Computed values

Compound; Symmetry; System; Theory; Remark; Result; lab value
AuCu3-type YIn3; Pm-3m; P = 8 GPa; LDA; -; volume 21.0 Å³ per atom; YIn3 (Pm-3m) at ambient pressure: volume 24.33 Å³/atom (diffraction)
wurtzite indium nitride; P63mc; -; GGA-PBEsol; -; "lattice constant a 3.540 Å; lattice constant c 5.721 Å; density 6.889 g/cm³; mean distance to the nearest neighbour 2.159 Å; shortest distance from In to its first shell of neighbours 2.159 Å; longest distance from In to its first shell of neighbours 2.167 Å"; a = 3.548, c = 5.703 Å, density 6.88 g/cm³
HfMoN; P3m1; cell parameters taken from HfMoC; GGA-PBE; -; "density of states within about 0.2 eV of the Fermi level 0.343 states/eV per atom; mean Fermi velocity 5.638 10⁵ m/s"; -
O3-NaScO2; R-3m; ε_biax = +2% in the (0001) plane; GGA-PBEsol; -; "energy relative to the unstrained cell 8.802 meV/atom; mean in-plane stress, positive in tension 6.138 GPa"; -
potassium bromide; Fm-3m; cell parameters taken from KCl; GGA-PBEsol; -; "mean distance to the nearest neighbour 3.112 Å; mean distance from the Br site to its 6 nearest neighbours 3.112 Å"; -
alpha-nickel(II) sulfide; -; -; r²SCAN; -; volume 13.2 Å³ per atom; volume 13.60 Å³/atom (diffraction)
rocksalt cesium fluoride; -; P = 3 GPa; GGA-PBEsol; without LO-TO splitting; highest zone-center phonon frequency 153 cm⁻¹; CsF (Fm-3m): highest zone-centre phonon 127 cm⁻¹ (film, far-infrared transmission)
RbS2; I4/mmm; -; revPBE; -; "density of states within about 0.2 eV of the Fermi level 1.127 states/eV per atom; mean Fermi velocity 2.441 10⁵ m/s"; -
alpha-Ti; P63/mmc; -; GGA-PBEsol; -; "density of states within about 0.2 eV of the Fermi level 1.053 states/eV per atom; mean Fermi velocity 2.552 10⁵ m/s; Drude plasma energy (mean over directions) 3.936 eV; Drude plasma energy (in the basal plane) 3.883 eV; Drude plasma energy (along c) 4.038 eV; resistivity times mean free path, ρλ (mean over directions) 11.37 10⁻¹⁶ Ω m²"; plasma energy 2.52 eV (Drude fit by eye to infrared optical constants)
TiIn3N4; Pm-3m; -; LDA; -; "density of states within about 0.4 eV of the Fermi level 0.345 states/eV per atom; spin polarisation near the Fermi level 33.57 %; shear modulus (Hill average) 92.77 GPa; Young's modulus (Hill average) 241.3 GPa; largest spin moment on one atom 0.434 μB; Poisson's ratio (Hill average) 0.300"; -
γ-copper(I) iodide; F-43m; -; GW (G₀W₀@PBE); -; calculated band gap 1.78 eV; band gap 2.95 eV (298 K)
L12 LuAl3; Pm-3m; -; PW91; -; "Poisson's ratio (Hill average) 0.192; longitudinal speed of sound in a polycrystal 5.274 km/s; transverse speed of sound in a polycrystal 3.258 km/s; elastic Debye temperature 405.0 K"; -
hcp scandium; -; -; optB88-vdW; -; "density of states within about 0.2 eV of the Fermi level 1.967 states/eV per atom; mean Fermi velocity 2.352 10⁵ m/s"; -
LiPtGa2; Fm-3m; -; LDA; -; volume 13.7 Å³ per atom; volume 13.87 Å³/atom (diffraction)
breithauptite (NiSb); P63/mmc; -1.5% uniaxial strain along [0001]; GGA-PBEsol; -; "density of states within about 0.2 eV of the Fermi level 0.530 states/eV per atom; mean Fermi velocity 5.963 10⁵ m/s; Drude plasma energy (mean over directions) 6.414 eV; Drude plasma energy (in the basal plane) 6.640 eV; Drude plasma energy (along c) 5.935 eV; resistivity times mean free path, ρλ (mean over directions) 9.206 10⁻¹⁶ Ω m²"; -
ZrWTi2Ge4; I-4m2; -; GGA-PBEsol; doubtful; "resistivity from phonons at 300 K (in the basal plane) 147.2 μΩ cm; resistivity from phonons at 300 K (along c) 215.8 μΩ cm; electron-phonon coupling constant λ 1.292; electrons' mean free path at 300 K 1.418 nm"; -